Computed values

Zr4S6TeSe, sheet by GFN1-xTB (tight binding) (remark: doubtful) -> CBM effective mass 1.33 m_e
NiCu6 (C2/m, no. 12) by PET-OMat-S (machine-learned potential) -> arithmetic mean of the Voigt and Reuss shear moduli 55.86 GPa, Young's modulus (Voigt–Reuss–Hill average) 149.3 GPa, νH 0.337, speed of sound (longitudinal, polycrystalline) 5.023 km s⁻¹, transverse acoustic velocity vT in polycrystalline form 2.492 km s⁻¹, elastic-constant Debye temperature TD 367.8 K
Sc2AlIn3N6 (C2/m, no. 12) by DFT-LDA -> average distance from In to its 6 nearest neighbors 2.289 Å
Ta2Nb4CN2 (C2, no. 5), lead substituting for niobium (site 1 of 2), x_Pb = 8.33% by DFT (PBEsol) -> near-Fermi-level density of states (DOS, window half-width ≈ 0.4 eV) 0.427 states/eV per atom
ordered Hf0.5Ti0.5Se2 (I41/amd, no. 141) by DFT (PBEsol) -> cell length a 8.819 Å, unit-cell parameter c 7.760 Å, ρ 5.967 g/cm^3, average nearest-neighbor distance 2.388 Å, minimum atomic pair distance r_min 2.327 Å
zirconia (ZrO2) (Pca21, no. 29), (100)-oriented surface, 10.6 Å slab by HSE06@PBE -> ionization potential (IP) 8.33 eV
PaSO(110) slab (F-43m, no. 216), 6.3 Å slab by r2SCAN meta-GGA -> average nearest-neighbor distance 2.411 Å, film thickness (nucleus to nucleus) 5.170 Å, minimum atomic pair distance r_min 2.235 Å
ordered Ga0.4In0.6As(11-20) slab (R3m, no. 160), 4.2 Å slab by HSE06+D4 -> ionization potential (IP) 5.59 eV
Ta2Si3C5 (R3m, no. 160), neutral carbon vacancy (site 2 of 5), 40-atom supercell, referenced to the pure elements by DFT (PBEsol) -> defect formation enthalpy ΔHf 0.94 eV
β-Sn (I41/amd) by DFT (PBE) -> atomic volume 28.2 Å^3/atom [observed: volume 27.05 Å³/atom (diffraction)]
NbWSi4 (Cmmm), neutral Nb-on-W antisite, 36-atom cell by r2SCAN meta-GGA -> near-Fermi-level density of states (DOS, window half-width ≈ 0.4 eV) 0.248 states/eV per atom
Hf2SSe2Te (Pm, no. 6), two-dimensional (2D) nanosheet, 2L by rev-vdW-DF2 (remark: doubtful) -> near-Fermi-level density of states (DOS, window half-width ≈ 0.2 eV) 0.091 states/eV per atom
MnP-type platinum silicide(100) slab, 8.4 Å slab by DFT (PBEsol) -> near-Fermi-level density of states (DOS, window half-width ≈ 0.2 eV) 0.356 states/eV per atom
TaW2Mo2N5 (P-6m2, no. 187), neutral nitrogen vacancy (next to 6 W), 40-atom supercell, referenced to the pure elements by DFT (PBE) -> defect formation enthalpy ΔHf -0.24 eV
WMo (Cmmm), (100) surface, 7.9 Å film by DFT (PBE) -> γ_surf 3.70 J m-2
silica (SiO2) (Cc, no. 9), (010)-oriented surface, 4.4 Å slab by BLYP+D3(BJ) -> ionization potential (IP) 8.07 eV [observed: SiO2 (amorphous): ionisation energy 9.4 eV]
ordered In0.5Ga0.5Se (P-6m2, no. 187), lead substituting for indium, sublattice concentration 1/8 by optB88-vdW (remark: doubtful: the moment doesn't fit the electron count, so bands are partly filled on this k-mesh) -> total spin magnetic moment of the cell 0.778 μB, largest local spin magnetic moment μ_spin 0.112 μB
HfNbAlC (P-3m1, no. 164), gallium substituting for aluminum, sublattice concentration 1/8 by DFT (PBE) -> near-Fermi-level density of states (DOS, window half-width ≈ 0.4 eV) 0.347 states/eV per atom
rocksalt cerium phosphide by DFT (PBEsol) -> cell length a 5.711 Å [observed: a = 5.909 Å (NaCl type)]
Ni2Ge (Pnma), (001) surface, 7.3 Å film by DFT (PBE) -> work function 4.56 eV
orthorhombic magnesium silicon nitride(010) slab (Pna21, no. 33), 12.9 Å slab by DFT (PBEsol) -> electron affinity 2.52 eV
CaF2-type cobalt disilicide(111) slab, 12.3 Å slab by PET-OMat-S (machine-learned potential) -> γ_surf 1.28 J m-2
NbW2S6, sheet by r2SCAN+D3(BJ) -> near-Fermi-level density of states (DOS, window half-width ≈ 0.4 eV) 0.300 states/eV per atom
Pt5Au3Ag2 (P1, no. 1) by EAM (force field) -> incompressibility 206 GPa
SrGaSiH(11-20) slab (P3m1, no. 156), 8.4 Å slab by DFT (PBEsol) (remark: doubtful: it includes the strain energy of another functional's geometry) -> γ_surf 0.94 J m-2
CdHgSeTe(11-20) slab (P3m1, no. 156), 4.5 Å slab by HSEsol -> electron affinity 3.51 eV
Ca2SnGe2 (P4/mbm, no. 127) by DFT (PBEsol) -> near-Fermi-level density of states (DOS, window half-width ≈ 0.4 eV) 0.404 states/eV per atom
TaNbCN (R-3m) by PET-OMAD-S (machine-learned potential) -> arithmetic mean of the Voigt and Reuss shear moduli 152.2 GPa, Young's modulus (Voigt–Reuss–Hill average) 389.3 GPa, C11 475.6 GPa, C12 185.0 GPa, C13 213.4 GPa, C33 466.4 GPa
ordered Zr0.25Ti0.75O2 (C222, no. 21), hafnium substituting for titanium (site 1 of 2), sublattice concentration 1/9 by DFT (PBE) -> cell length a 5.478 Å, b lattice parameter 10.09 Å, unit-cell parameter c 5.485 Å, avg. dopant–NN distance (6 neighbors) 2.075 Å, volume change per atom 1.881 %
AlIn3Ga2Te4S4 (Pm) by r2SCAN meta-GGA -> near-Fermi-level density of states (DOS, window half-width ≈ 0.4 eV) 0.142 states/eV per atom
Si2GeC (P-4m2, no. 115), neutral hydrogen interstitial, periodic cell with 32 atoms by DFT (PBE) -> near-Fermi-level density of states (DOS, window half-width ≈ 0.4 eV) 0.214 states/eV per atom
Mg3Si2GeP6 (P31m) by SevenNet-l3i5 (machine-learned potential) -> E_form -0.26 eV/atom